DFT results

formula & space group & functional & calculated G₀W₀ quasiparticle band gap [eV] & lab value \\
\hline
Ba6CaZr(BO3)6 & R-3 & G0W0 from r2SCAN & 7.13 & - \\
Cs2NaAlAs2 & Ibam & G0W0 from r2SCAN & 2.55 & - \\
TaY$_{2}$NaRb$_{4}$O$_{8}$ & Cmce & G0W0 from r2SCAN & 5.42 & - \\
AlGaO$_{3}$ & Pna2$_{1}$ & G0W0 from r2SCAN & 6.52 & AlGaO3 (alloy, R-3c): band gap 6.45 eV (film, XPS energy-loss onset) \\